Computed values

ScFe₂MoN (space group P4/mmm, tetragonal), in the unit cell of MoFe₂GaN by mBEEF → calculated band gap 0.00 eV
TiCu₃LiSe₄ (space group P4̄3m, cubic) by HISS → calculated band gap 2.55 eV [lab value: band gap = 1.86 eV (powder, diffuse reflectance)]
Zn₂HgS₃ (space group Cm, monoclinic) by HSE06 → calculated band gap 1.75 eV
Cu3VSe3Te (space group R3m) by LDA+U → calculated band gap 0.93 eV
Ba₃As₂P₄N₈O₆ (space group P1̄, triclinic), uniaxial strain ε = +1.2% along [001] by r²SCANh → calculated band gap 5.18 eV
BVO₄ (space group I4₁/amd, tetragonal) by PBEsol → calculated band gap 1.15 eV
CrNb₅ (space group Cmmm, orthorhombic), -3.6% (010) biaxial strain, out-of-plane dimension fixed by HSE06 → calculated band gap 0.00 eV
In₂CaBaN₂ (space group Imma, orthorhombic), in the unit cell of BaSrIn₂N₂ by r2SCAN → calculated band gap 0.00 eV
MgPdF₆ (space group R3̄, rhombohedral), in the unit cell of PdZnF₆ by TASK → calculated band gap 2.44 eV
AlCuPtTi (space group F4̄3m, cubic) by r2SCAN → calculated band gap 0.00 eV
yttrium monoaluminate (YAlO₃) (space group Imma, orthorhombic) by r²SCAN+D3(BJ)-ATM → calculated band gap 4.96 eV
CsSbS2 (space group R3m) by PBEsol+D3(BJ) → calculated band gap 0.73 eV
WZr₂S₂Se₄ (space group P3m1, trigonal) by revTPSS → calculated band gap 0.00 eV
LaSeS (space group Cm) by HSE06 → calculated band gap 2.30 eV
WAs2 (space group C2/m), +2% uniaxial strain along [010] by OFR2 → calculated band gap 0.00 eV
elemental selenium (Se) (space group R3̄, rhombohedral) by r²SCANh → calculated band gap 1.92 eV [lab value: band gap = 1.9 eV (rhombohedral (Se6 rings))]
zinc-blende Si₀.₅Ge₀.₅ by HSE06 → calculated band gap 1.19 eV [lab value: Si0.5Ge0.5 (alloy, amorphous): optical gap = 1.43 eV (film, hydrogenated a-Si,Ge:H, about 50 at.% Ge, magnetron sputtered, Tauc plot)]
MgCa₂PAs (space group Cmc2₁, orthorhombic), biaxial ε∥ = +1.6%, (010) plane by HSE06 → calculated band gap 1.96 eV
Ni₄CaO₈ (space group R3̄m, rhombohedral), biaxial ε∥ = +1%, (0001) plane by mBEEF (remark: doubtful: the gap is so narrow that the bands may be crossed or inverted) → calculated band gap 0.13 eV
KLi2Ag2NBr2 (space group R-3m) by OFR2 → calculated band gap 0.50 eV
Ni₄LaGe (space group Cmmm, orthorhombic) by SG4 → calculated band gap 0.00 eV
Cd4ZnSTe4 (space group R3m), -1.5% biaxial strain in the (11-20) plane, other dimensions held by LDA → calculated band gap 0.28 eV
CaCsAt₃ (space group P6₃/mmc, hexagonal) by DD-r²SCANH → calculated band gap 4.76 eV
Lu₄C₃ (space group I4̄3d, cubic) by r2SCAN → calculated band gap 0.80 eV
ordered Si₀.₅Sn₀.₅ (space group P6₃mc, hexagonal) by r²SCANh → calculated band gap 1.13 eV
wurtzite beryllium selenide, under +4.5% shear between [11̄00] and [112̄0] by HSE06 → calculated band gap 3.85 eV [lab value: unstrained BeSe (adamantine, F-43m): band gap = 4.3 eV (300 K)]
Al₅AgTaTi (space group P4/mmm, tetragonal) by HSE06 → calculated band gap 0.00 eV
Ir₆RuV (space group P4/mmm, tetragonal) by SCAN → calculated band gap 0.00 eV
Hf2CoN (space group Cmcm), -0.8% uniaxial strain along [010] by PBEsol → calculated band gap 0.00 eV
Mo₂TiTaSi₄ (space group Pm, monoclinic) by HISS → calculated band gap 0.00 eV
InLiRbCsH₆ (space group P3m1, trigonal) by HISS+SOC → calculated band gap 2.98 eV
AlNbO4 (space group I-4m2) by HSE06 → calculated band gap 3.19 eV